Q: What does DFT (PBEsol) give for germanium(IV) oxide (GeO2) in #182?
A: The V/N is 17.6 A^3/atom.
In the lab, GeO2 (P42/mnm) shows a volume of 9.23 Å³/atom (diffraction).

Q: What does r2SCAN+rVV10 give for Ba2Sr4N3H3 in #12 (+1.5% biaxial strain parallel to (010)) (remark: doubtful)?
A: The hole effective mass (harmonic mean over directions) is 2.031 m_e.

Q: What does rev-vdW-DF2 give for selenium monosulfide (SeS) in #5?
A: The average electron effective mass is 0.58 m_e.

Task: estimate the HSE06 hybrid DFT result for Fe3Pt in #10 (remark: doubtful: it includes the strain energy of another functional's geometry).
Answer: ΔH_f -0.27 eV atom⁻¹

Task: estimate the r2SCAN meta-GGA result for niobium hemicarbide (Nb2C) in #164.
Answer: ρ 7.761 g cm⁻³, ⟨d_NN⟩ 2.197 Å, unit-cell parameter a 3.133 Å, c-axis length 4.981 Å and Nb-site bond length averaged over the 3 nearest neighbours 2.197 Å
As measured, it has a density of 7.85 g/cm³ (Mo2C type, x-ray) and a = 3.128, c = 4.974 Å (Mo2C type, pseudohexagonal).

Q: What does TASK give for TiSeS4 in #10 ((100)-plane biaxial strain: -3.6%, cell clamped out of plane)?
A: The median optical transition energy is 3.052 eV.

Task: estimate the HSE06+D3 result for CBrN in #59 (-1.6% biaxial strain parallel to (010)).
Answer: longest N–neighbour distance in the first coordination sphere 1.156 Å and out-of-plane strain ε_⊥ for the (010) orientation 1.424 %

Q: What does HSE06+D3 give for Hf2TiS4Se2 in #156?
A: The unit-cell parameter a is 3.591 Å, the c-axis length is 18.21 Å, the ρ is 5.640 g cm⁻³ and the ⟨d_NN⟩ is 2.523 Å.

Task: estimate the sX-LDA result for Cs2NiBrCl5 in I4mm.
Answer: calculated bandgap 1.37 eV

Q: What does PET-MAD-S 1.6 (machine-learned potential) give for CaGe2O5 in P-1 (+2% biaxial strain in the (010) plane)?
A: The V/N is 11.7 A^3/atom.
Measurements on unstrained CaGe2O5 (P-1) find a volume of 11.35 Å³/atom (diffraction).

Q: What does rigid-ion Morse (force field) give for CaTiGeO5 in C2/c?
A: The V/N is 12.4 A^3/atom.

Q: What does r2SCAN meta-GGA give for DyMnSb2 in P4/nmm?
A: The magnetic moment per atom is 1.16 μB per atom.